Simulation summary

trigonal LaO₆PdSb in P312
functional: r2SCAN meta-GGA
κph,a (300 K, r2SCAN BTE): 9.98 W/(m·K)
κph(300 K) parallel to b from the Peierls–Boltzmann equation at the r²SCAN level: 9.98 W/(m·K)
lattice thermal conductivity κL in the c direction at 300 K from the phonon BTE with the r2SCAN functional: 7.09 W/(m·K)
MFP below which phonons contribute 50% of κ_lat at 300 K (r²SCAN, BTE): 32.7 nm
average LTC at 300 K excluding isotope scattering, from r2SCAN Boltzmann transport calculations: 9.07 W/(m·K)
fractional four-phonon contribution to the inverse lifetime of heat-carrying phonons at 300 K from Boltzmann transport theory at the r2SCAN level: 4.0 %

monoclinic NaSi in C2/c
functional: r2SCAN meta-GGA
κph,a (300 K, r2SCAN BTE): 0.75 W/(m·K)
κph(300 K) parallel to b from the Peierls–Boltzmann equation at the r²SCAN level: 0.60 W/(m·K)
lattice thermal conductivity κL in the c direction at 300 K from the phonon BTE with the r2SCAN functional: 0.72 W/(m·K)
MFP below which phonons contribute 50% of κ_lat at 300 K (r²SCAN, BTE): 5.7 nm
average LTC at 300 K excluding isotope scattering, from r2SCAN Boltzmann transport calculations: 0.73 W/(m·K)
fractional four-phonon contribution to the inverse lifetime of heat-carrying phonons at 300 K from Boltzmann transport theory at the r2SCAN level: 21.0 %

monoclinic CdPSbSn in Cc
functional: r2SCAN meta-GGA
κph,a (300 K, r2SCAN BTE): 6.55 W/(m·K)
κph(300 K) parallel to b from the Peierls–Boltzmann equation at the r²SCAN level: 5.97 W/(m·K)
lattice thermal conductivity κL in the c direction at 300 K from the phonon BTE with the r2SCAN functional: 6.32 W/(m·K)
MFP below which phonons contribute 50% of κ_lat at 300 K (r²SCAN, BTE): 204.7 nm
average LTC at 300 K excluding isotope scattering, from r2SCAN Boltzmann transport calculations: 6.54 W/(m·K)
fractional four-phonon contribution to the inverse lifetime of heat-carrying phonons at 300 K from Boltzmann transport theory at the r2SCAN level: 13.9 %

monoclinic Cu₂Te in C2/m
functional: r²SCAN+rVV10
remark: without scattering by electrons; metallic, and in good metals electrons carry most of the heat; the lattice part leaves out scattering by electrons, so may be too high
κph,a (300 K, r2SCAN BTE): 2.13 W/(m·K)
κph(300 K) parallel to b from the Peierls–Boltzmann equation at the r²SCAN level: 1.76 W/(m·K)
lattice thermal conductivity κL in the c direction at 300 K from the phonon BTE with the r2SCAN functional: 0.80 W/(m·K)
average LTC at 300 K excluding isotope scattering, from r2SCAN Boltzmann transport calculations: 1.56 W/(m·K)
lattice thermal conductivity along the most conductive direction at 300 K (BTE, r2SCAN): 2.13 W/(m·K)
experiment: Cu2Te (phase not stated): thermal conductivity = 4 W/(m K) (polycrystal, 300 K, total, spark plasma sintered, heavily p-type from probable Cu vacancies), thermal conductivity = 4 W/(m K) (polycrystal, 300 K, spark plasma sintered, heavily p-type from Cu vacancies, total conductivity)

orthorhombic CdCsHoTe₃ in Cmcm
functional: r²SCAN+rVV10
κph,a (300 K, r2SCAN BTE): 1.61 W/(m·K)
κph(300 K) parallel to b from the Peierls–Boltzmann equation at the r²SCAN level: 0.46 W/(m·K)
lattice thermal conductivity κL in the c direction at 300 K from the phonon BTE with the r2SCAN functional: 1.16 W/(m·K)
MFP below which phonons contribute 50% of κ_lat at 300 K (r²SCAN, BTE): 15.8 nm
average LTC at 300 K excluding isotope scattering, from r2SCAN Boltzmann transport calculations: 1.08 W/(m·K)
fractional four-phonon contribution to the inverse lifetime of heat-carrying phonons at 300 K from Boltzmann transport theory at the r2SCAN level: 12.8 %

CaGeF6 in R-3
functional: r2SCAN meta-GGA
κph,a (300 K, r2SCAN BTE): 1.58 W/(m·K)
κph(300 K) parallel to b from the Peierls–Boltzmann equation at the r²SCAN level: 1.58 W/(m·K)
lattice thermal conductivity κL in the c direction at 300 K from the phonon BTE with the r2SCAN functional: 2.01 W/(m·K)
MFP below which phonons contribute 50% of κ_lat at 300 K (r²SCAN, BTE): 5.6 nm
average LTC at 300 K excluding isotope scattering, from r2SCAN Boltzmann transport calculations: 1.72 W/(m·K)
fractional four-phonon contribution to the inverse lifetime of heat-carrying phonons at 300 K from Boltzmann transport theory at the r2SCAN level: 34.6 %

trigonal N₃ScY₂ in P3̄m1
functional: r2SCAN meta-GGA
κph,a (300 K, r2SCAN BTE): 12.10 W/(m·K)
κph(300 K) parallel to b from the Peierls–Boltzmann equation at the r²SCAN level: 12.10 W/(m·K)
lattice thermal conductivity κL in the c direction at 300 K from the phonon BTE with the r2SCAN functional: 11.20 W/(m·K)
MFP below which phonons contribute 50% of κ_lat at 300 K (r²SCAN, BTE): 19.8 nm
average LTC at 300 K excluding isotope scattering, from r2SCAN Boltzmann transport calculations: 11.81 W/(m·K)
fractional four-phonon contribution to the inverse lifetime of heat-carrying phonons at 300 K from Boltzmann transport theory at the r2SCAN level: 9.0 %

spinel Al₂MgS₄
functional: r2SCAN meta-GGA
κph,a (300 K, r2SCAN BTE): 10.59 W/(m·K)
κph(300 K) parallel to b from the Peierls–Boltzmann equation at the r²SCAN level: 10.59 W/(m·K)
lattice thermal conductivity κL in the c direction at 300 K from the phonon BTE with the r2SCAN functional: 10.59 W/(m·K)
MFP below which phonons contribute 50% of κ_lat at 300 K (r²SCAN, BTE): 70.4 nm
average LTC at 300 K excluding isotope scattering, from r2SCAN Boltzmann transport calculations: 10.67 W/(m·K)
fractional four-phonon contribution to the inverse lifetime of heat-carrying phonons at 300 K from Boltzmann transport theory at the r2SCAN level: 4.0 %

rhombohedral B₂O₆SrTi in R3̄
functional: r2SCAN meta-GGA
κph,a (300 K, r2SCAN BTE): 6.53 W/(m·K)
κph(300 K) parallel to b from the Peierls–Boltzmann equation at the r²SCAN level: 6.53 W/(m·K)
lattice thermal conductivity κL in the c direction at 300 K from the phonon BTE with the r2SCAN functional: 3.36 W/(m·K)
MFP below which phonons contribute 50% of κ_lat at 300 K (r²SCAN, BTE): 18.9 nm
average LTC at 300 K excluding isotope scattering, from r2SCAN Boltzmann transport calculations: 5.53 W/(m·K)
fractional four-phonon contribution to the inverse lifetime of heat-carrying phonons at 300 K from Boltzmann transport theory at the r2SCAN level: 8.2 %

LaBi2O4Cl in P4/mmm
functional: r²SCAN+rVV10
κph,a (300 K, r2SCAN BTE): 8.73 W/(m·K)
κph(300 K) parallel to b from the Peierls–Boltzmann equation at the r²SCAN level: 8.73 W/(m·K)
lattice thermal conductivity κL in the c direction at 300 K from the phonon BTE with the r2SCAN functional: 1.38 W/(m·K)
MFP below which phonons contribute 50% of κ_lat at 300 K (r²SCAN, BTE): 23.9 nm
average LTC at 300 K excluding isotope scattering, from r2SCAN Boltzmann transport calculations: 6.30 W/(m·K)
fractional four-phonon contribution to the inverse lifetime of heat-carrying phonons at 300 K from Boltzmann transport theory at the r2SCAN level: 9.8 %

defect chalcopyrite Ga₂MnSe₄
functional: r²SCAN+rVV10
remark: without scattering by spins
κph,a (300 K, r2SCAN BTE): 5.35 W/(m·K)
κph(300 K) parallel to b from the Peierls–Boltzmann equation at the r²SCAN level: 5.35 W/(m·K)
lattice thermal conductivity κL in the c direction at 300 K from the phonon BTE with the r2SCAN functional: 7.59 W/(m·K)
average LTC at 300 K excluding isotope scattering, from r2SCAN Boltzmann transport calculations: 6.21 W/(m·K)
lattice thermal conductivity along the most conductive direction at 300 K (BTE, r2SCAN): 7.59 W/(m·K)

cubic Mg₆O₈Si in Fm3̄m
functional: r2SCAN meta-GGA
κph,a (300 K, r2SCAN BTE): 17.00 W/(m·K)
κph(300 K) parallel to b from the Peierls–Boltzmann equation at the r²SCAN level: 17.00 W/(m·K)
lattice thermal conductivity κL in the c direction at 300 K from the phonon BTE with the r2SCAN functional: 17.00 W/(m·K)
MFP below which phonons contribute 50% of κ_lat at 300 K (r²SCAN, BTE): 41.8 nm
average LTC at 300 K excluding isotope scattering, from r2SCAN Boltzmann transport calculations: 17.57 W/(m·K)
fractional four-phonon contribution to the inverse lifetime of heat-carrying phonons at 300 K from Boltzmann transport theory at the r2SCAN level: 3.1 %

tetragonal In₂S₈Zn₅ in I4̄m2
functional: r2SCAN meta-GGA
κph,a (300 K, r2SCAN BTE): 9.69 W/(m·K)
κph(300 K) parallel to b from the Peierls–Boltzmann equation at the r²SCAN level: 9.69 W/(m·K)
lattice thermal conductivity κL in the c direction at 300 K from the phonon BTE with the r2SCAN functional: 10.41 W/(m·K)
MFP below which phonons contribute 50% of κ_lat at 300 K (r²SCAN, BTE): 153.0 nm
average LTC at 300 K excluding isotope scattering, from r2SCAN Boltzmann transport calculations: 10.13 W/(m·K)
fractional four-phonon contribution to the inverse lifetime of heat-carrying phonons at 300 K from Boltzmann transport theory at the r2SCAN level: 10.1 %

Mg2GeS4 in Pnma
functional: r²SCAN+rVV10
κph,a (300 K, r2SCAN BTE): 3.41 W/(m·K)
κph(300 K) parallel to b from the Peierls–Boltzmann equation at the r²SCAN level: 4.74 W/(m·K)
lattice thermal conductivity κL in the c direction at 300 K from the phonon BTE with the r2SCAN functional: 6.27 W/(m·K)
MFP below which phonons contribute 50% of κ_lat at 300 K (r²SCAN, BTE): 48.8 nm
average LTC at 300 K excluding isotope scattering, from r2SCAN Boltzmann transport calculations: 4.90 W/(m·K)
fractional four-phonon contribution to the inverse lifetime of heat-carrying phonons at 300 K from Boltzmann transport theory at the r2SCAN level: 4.9 %

B20 GeRu in P2₁3
functional: r²SCAN+rVV10
κph,a (300 K, r2SCAN BTE): 9.19 W/(m·K)
κph(300 K) parallel to b from the Peierls–Boltzmann equation at the r²SCAN level: 9.19 W/(m·K)
lattice thermal conductivity κL in the c direction at 300 K from the phonon BTE with the r2SCAN functional: 9.19 W/(m·K)
MFP below which phonons contribute 50% of κ_lat at 300 K (r²SCAN, BTE): 33.2 nm
average LTC at 300 K excluding isotope scattering, from r2SCAN Boltzmann transport calculations: 9.60 W/(m·K)
four-phonon contribution to the total scattering rate of heat-carrying phonons at 300 K (dispersion-corrected r2SCAN): 4.43 %

orthorhombic B₄WY in Pbam
functional: r2SCAN meta-GGA
κph,a (300 K, r2SCAN BTE): 36.84 W/(m·K)
κph(300 K) parallel to b from the Peierls–Boltzmann equation at the r²SCAN level: 33.20 W/(m·K)
lattice thermal conductivity κL in the c direction at 300 K from the phonon BTE with the r2SCAN functional: 54.17 W/(m·K)
MFP below which phonons contribute 50% of κ_lat at 300 K (r²SCAN, BTE): 235.9 nm
average LTC at 300 K excluding isotope scattering, from r2SCAN Boltzmann transport calculations: 43.85 W/(m·K)
fractional four-phonon contribution to the inverse lifetime of heat-carrying phonons at 300 K from Boltzmann transport theory at the r2SCAN level: 1.5 %

monoclinic Ca₂CdSe₃ in Cc
functional: r²SCAN+rVV10
κph,a (300 K, r2SCAN BTE): 1.82 W/(m·K)
κph(300 K) parallel to b from the Peierls–Boltzmann equation at the r²SCAN level: 1.56 W/(m·K)
lattice thermal conductivity κL in the c direction at 300 K from the phonon BTE with the r2SCAN functional: 1.90 W/(m·K)
MFP below which phonons contribute 50% of κ_lat at 300 K (r²SCAN, BTE): 11.2 nm
average LTC at 300 K excluding isotope scattering, from r2SCAN Boltzmann transport calculations: 1.77 W/(m·K)
fractional four-phonon contribution to the inverse lifetime of heat-carrying phonons at 300 K from Boltzmann transport theory at the r2SCAN level: 16.0 %

cubic LaO₆Y₃ in Ia3̄
functional: r2SCAN meta-GGA
κph,a (300 K, r2SCAN BTE): 7.07 W/(m·K)
κph(300 K) parallel to b from the Peierls–Boltzmann equation at the r²SCAN level: 7.07 W/(m·K)
lattice thermal conductivity κL in the c direction at 300 K from the phonon BTE with the r2SCAN functional: 7.07 W/(m·K)
MFP below which phonons contribute 50% of κ_lat at 300 K (r²SCAN, BTE): 86.8 nm
average LTC at 300 K excluding isotope scattering, from r2SCAN Boltzmann transport calculations: 7.10 W/(m·K)
fractional four-phonon contribution to the inverse lifetime of heat-carrying phonons at 300 K from Boltzmann transport theory at the r2SCAN level: 2.3 %

tetragonal Rb₂SnTe₄Zn in I4̄2m
functional: r²SCAN+rVV10
κph,a (300 K, r2SCAN BTE): 0.97 W/(m·K)
κph(300 K) parallel to b from the Peierls–Boltzmann equation at the r²SCAN level: 0.97 W/(m·K)
lattice thermal conductivity κL in the c direction at 300 K from the phonon BTE with the r2SCAN functional: 2.02 W/(m·K)
MFP below which phonons contribute 50% of κ_lat at 300 K (r²SCAN, BTE): 14.1 nm
average LTC at 300 K excluding isotope scattering, from r2SCAN Boltzmann transport calculations: 1.33 W/(m·K)
fractional four-phonon contribution to the inverse lifetime of heat-carrying phonons at 300 K from Boltzmann transport theory at the r2SCAN level: 11.4 %

chalcopyrite As₂BeSn in I4̄2d
functional: r2SCAN meta-GGA
κph,a (300 K, r2SCAN BTE): 26.68 W/(m·K)
κph(300 K) parallel to b from the Peierls–Boltzmann equation at the r²SCAN level: 26.68 W/(m·K)
lattice thermal conductivity κL in the c direction at 300 K from the phonon BTE with the r2SCAN functional: 24.04 W/(m·K)
MFP below which phonons contribute 50% of κ_lat at 300 K (r²SCAN, BTE): 235.9 nm
average LTC at 300 K excluding isotope scattering, from r2SCAN Boltzmann transport calculations: 27.61 W/(m·K)
fractional four-phonon contribution to the inverse lifetime of heat-carrying phonons at 300 K from Boltzmann transport theory at the r2SCAN level: 7.6 %

kesterite Cu2ZnGeS4 in I-4
functional: r2SCAN meta-GGA
κph,a (300 K, r2SCAN BTE): 8.29 W/(m·K)
κph(300 K) parallel to b from the Peierls–Boltzmann equation at the r²SCAN level: 8.29 W/(m·K)
lattice thermal conductivity κL in the c direction at 300 K from the phonon BTE with the r2SCAN functional: 8.15 W/(m·K)
MFP below which phonons contribute 50% of κ_lat at 300 K (r²SCAN, BTE): 155.0 nm
average LTC at 300 K excluding isotope scattering, from r2SCAN Boltzmann transport calculations: 8.32 W/(m·K)
fractional four-phonon contribution to the inverse lifetime of heat-carrying phonons at 300 K from Boltzmann transport theory at the r2SCAN level: 13.0 %

monoclinic Cu₂Se₂SnTe₂Zn in C2
functional: r²SCAN+rVV10
remark: without scattering by electrons
κph,a (300 K, r2SCAN BTE): 6.80 W/(m·K)
κph(300 K) parallel to b from the Peierls–Boltzmann equation at the r²SCAN level: 7.09 W/(m·K)
lattice thermal conductivity κL in the c direction at 300 K from the phonon BTE with the r2SCAN functional: 7.21 W/(m·K)
average LTC at 300 K excluding isotope scattering, from r2SCAN Boltzmann transport calculations: 7.05 W/(m·K)
lattice thermal conductivity along the most conductive direction at 300 K (BTE, r2SCAN): 7.25 W/(m·K)

Zr3WN6 in Cmc21
functional: r2SCAN meta-GGA
κph,a (300 K, r2SCAN BTE): 7.06 W/(m·K)
κph(300 K) parallel to b from the Peierls–Boltzmann equation at the r²SCAN level: 4.63 W/(m·K)
lattice thermal conductivity κL in the c direction at 300 K from the phonon BTE with the r2SCAN functional: 7.74 W/(m·K)
MFP below which phonons contribute 50% of κ_lat at 300 K (r²SCAN, BTE): 45.2 nm
average LTC at 300 K excluding isotope scattering, from r2SCAN Boltzmann transport calculations: 6.52 W/(m·K)
fractional four-phonon contribution to the inverse lifetime of heat-carrying phonons at 300 K from Boltzmann transport theory at the r2SCAN level: 3.0 %

monoclinic CdGeO₃ in C2/c
functional: r2SCAN meta-GGA
κph,a (300 K, r2SCAN BTE): 3.51 W/(m·K)
κph(300 K) parallel to b from the Peierls–Boltzmann equation at the r²SCAN level: 3.03 W/(m·K)
lattice thermal conductivity κL in the c direction at 300 K from the phonon BTE with the r2SCAN functional: 4.02 W/(m·K)
MFP below which phonons contribute 50% of κ_lat at 300 K (r²SCAN, BTE): 29.6 nm
average LTC at 300 K excluding isotope scattering, from r2SCAN Boltzmann transport calculations: 3.64 W/(m·K)
fractional four-phonon contribution to the inverse lifetime of heat-carrying phonons at 300 K from Boltzmann transport theory at the r2SCAN level: 8.0 %

orthorhombic InNOSr in Pca2₁
functional: r2SCAN meta-GGA
κph,a (300 K, r2SCAN BTE): 5.88 W/(m·K)
κph(300 K) parallel to b from the Peierls–Boltzmann equation at the r²SCAN level: 4.51 W/(m·K)
lattice thermal conductivity κL in the c direction at 300 K from the phonon BTE with the r2SCAN functional: 8.93 W/(m·K)
MFP below which phonons contribute 50% of κ_lat at 300 K (r²SCAN, BTE): 12.6 nm
average LTC at 300 K excluding isotope scattering, from r2SCAN Boltzmann transport calculations: 6.48 W/(m·K)
fractional four-phonon contribution to the inverse lifetime of heat-carrying phonons at 300 K from Boltzmann transport theory at the r2SCAN level: 5.5 %

Sr2Sn in Pnma
functional: r2SCAN meta-GGA
κph,a (300 K, r2SCAN BTE): 1.02 W/(m·K)
κph(300 K) parallel to b from the Peierls–Boltzmann equation at the r²SCAN level: 1.08 W/(m·K)
lattice thermal conductivity κL in the c direction at 300 K from the phonon BTE with the r2SCAN functional: 1.06 W/(m·K)
MFP below which phonons contribute 50% of κ_lat at 300 K (r²SCAN, BTE): 11.6 nm
average LTC at 300 K excluding isotope scattering, from r2SCAN Boltzmann transport calculations: 1.06 W/(m·K)
fractional four-phonon contribution to the inverse lifetime of heat-carrying phonons at 300 K from Boltzmann transport theory at the r2SCAN level: 9.0 %

tetragonal AgAlSe₄Zn₂ in I4̄2m
functional: r2SCAN meta-GGA
κph,a (300 K, r2SCAN BTE): 3.28 W/(m·K)
κph(300 K) parallel to b from the Peierls–Boltzmann equation at the r²SCAN level: 3.28 W/(m·K)
lattice thermal conductivity κL in the c direction at 300 K from the phonon BTE with the r2SCAN functional: 2.83 W/(m·K)
MFP below which phonons contribute 50% of κ_lat at 300 K (r²SCAN, BTE): 75.1 nm
average LTC at 300 K excluding isotope scattering, from r2SCAN Boltzmann transport calculations: 3.17 W/(m·K)
fractional four-phonon contribution to the inverse lifetime of heat-carrying phonons at 300 K from Boltzmann transport theory at the r2SCAN level: 21.6 %

X2-Sc2SiO5 in C2/c
functional: r2SCAN meta-GGA
κph,a (300 K, r2SCAN BTE): 4.02 W/(m·K)
κph(300 K) parallel to b from the Peierls–Boltzmann equation at the r²SCAN level: 3.39 W/(m·K)
lattice thermal conductivity κL in the c direction at 300 K from the phonon BTE with the r2SCAN functional: 3.41 W/(m·K)
MFP below which phonons contribute 50% of κ_lat at 300 K (r²SCAN, BTE): 21.0 nm
average LTC at 300 K excluding isotope scattering, from r2SCAN Boltzmann transport calculations: 3.57 W/(m·K)
fractional four-phonon contribution to the inverse lifetime of heat-carrying phonons at 300 K from Boltzmann transport theory at the r2SCAN level: 9.0 %
experiment: thermal conductivity = 2.41 W/(m K) (polycrystal, 295 K, hot disk), thermal conductivity = 7.5 W/(m K) (monoclinic C2/c, single crystal, 303 K, undoped)

4H-S₂Sn
functional: r²SCAN+rVV10
κph,a (300 K, r2SCAN BTE): 15.90 W/(m·K)
κph(300 K) parallel to b from the Peierls–Boltzmann equation at the r²SCAN level: 15.90 W/(m·K)
lattice thermal conductivity κL in the c direction at 300 K from the phonon BTE with the r2SCAN functional: 1.85 W/(m·K)
MFP below which phonons contribute 50% of κ_lat at 300 K (r²SCAN, BTE): 60.6 nm
average LTC at 300 K excluding isotope scattering, from r2SCAN Boltzmann transport calculations: 11.44 W/(m·K)
fractional four-phonon contribution to the inverse lifetime of heat-carrying phonons at 300 K from Boltzmann transport theory at the r2SCAN level: 4.4 %
experiment: S2Sn (P-3m1): thermal conductivity = 3.45 W/(m K) (nanostructure, 16 nm, in the basal plane, 295 K, microfabricated thermoelectric measurement platform)

monoclinic Ag₂Ga₂S₃Se in C2
functional: r2SCAN meta-GGA
κph,a (300 K, r2SCAN BTE): 0.71 W/(m·K)
κph(300 K) parallel to b from the Peierls–Boltzmann equation at the r²SCAN level: 0.80 W/(m·K)
lattice thermal conductivity κL in the c direction at 300 K from the phonon BTE with the r2SCAN functional: 0.85 W/(m·K)
MFP below which phonons contribute 50% of κ_lat at 300 K (r²SCAN, BTE): 7.4 nm
average LTC at 300 K excluding isotope scattering, from r2SCAN Boltzmann transport calculations: 0.79 W/(m·K)
fractional four-phonon contribution to the inverse lifetime of heat-carrying phonons at 300 K from Boltzmann transport theory at the r2SCAN level: 29.0 %

tetragonal AlCuMg₂Se₄ in I4̄2m
functional: r²SCAN+rVV10
κph,a (300 K, r2SCAN BTE): 5.98 W/(m·K)
κph(300 K) parallel to b from the Peierls–Boltzmann equation at the r²SCAN level: 5.98 W/(m·K)
lattice thermal conductivity κL in the c direction at 300 K from the phonon BTE with the r2SCAN functional: 5.84 W/(m·K)
MFP below which phonons contribute 50% of κ_lat at 300 K (r²SCAN, BTE): 103.6 nm
average LTC at 300 K excluding isotope scattering, from r2SCAN Boltzmann transport calculations: 6.05 W/(m·K)
fractional four-phonon contribution to the inverse lifetime of heat-carrying phonons at 300 K from Boltzmann transport theory at the r2SCAN level: 18.0 %

trigonal As₂Mg₂Zn in P3m1
functional: r²SCAN+rVV10
κph,a (300 K, r2SCAN BTE): 2.38 W/(m·K)
κph(300 K) parallel to b from the Peierls–Boltzmann equation at the r²SCAN level: 2.38 W/(m·K)
lattice thermal conductivity κL in the c direction at 300 K from the phonon BTE with the r2SCAN functional: 1.43 W/(m·K)
MFP below which phonons contribute 50% of κ_lat at 300 K (r²SCAN, BTE): 9.8 nm
average LTC at 300 K excluding isotope scattering, from r2SCAN Boltzmann transport calculations: 2.09 W/(m·K)
fractional four-phonon contribution to the inverse lifetime of heat-carrying phonons at 300 K from Boltzmann transport theory at the r2SCAN level: 11.5 %